{"formula": "C₇H₅NS₅", "sg": "P-1, No. 2", "xc": "HSE06+D3(BJ)", "calculated bandgap [eV]": 1.76}
{"formula": "Fe₂IrZn", "sg": "Cmmm, No. 65", "case": "spins parallel", "xc": "r²SCAN", "remark": "doubtful: it relaxed to a cell whose proportions differ from the given one's by over 8%", "calculated bandgap [eV]": 0.00}
{"formula": "AuCuBi₂O₂S₂", "sg": "P-4m2, No. 115", "case": "on the lattice of AgCuBi2O2S2", "xc": "rev-vdW-DF2", "calculated bandgap [eV]": 0.20}
{"formula": "ordered Ga₀.₃₇₅Al₀.₆₂₅As", "sg": "Cm, No. 8", "case": "+2.25% uniaxial strain along [001]", "xc": "rVV10", "calculated bandgap [eV]": 0.79}
{"formula": "WNi2Si3", "sg": "Pmc21", "xc": "HSE", "calculated bandgap [eV]": 0.00}
{"formula": "ZrTi2MoN4", "sg": "R3m", "xc": "GGA-PBEsol", "calculated bandgap [eV]": 0.00}
{"formula": "SiP", "sg": "R-3m", "xc": "r2SCAN+D3(BJ)", "calculated bandgap [eV]": 0.66, "experimental value": "SiP (Cmc21): band gap = 1.71 eV"}
{"formula": "NpAs₂", "sg": "P4/nmm, No. 129", "xc": "LDA", "calculated bandgap [eV]": 0.00}
{"formula": "Al8SiCN4S2", "sg": "Amm2", "case": "-4.5% uniaxial strain along [100]", "xc": "LAK", "calculated bandgap [eV]": 0.00}
{"formula": "Ba₃NiO₄", "sg": "R-3c, No. 167", "case": "+1% uniaxial strain along [0001]", "xc": "GGA-PBEsol", "calculated bandgap [eV]": 0.58}
{"formula": "Hf₇Co₆", "sg": "R-3m, No. 166", "xc": "HSE", "calculated bandgap [eV]": 0.00}
{"formula": "MgCdBe2Te4", "sg": "P3m1", "xc": "HSE", "calculated bandgap [eV]": 2.41}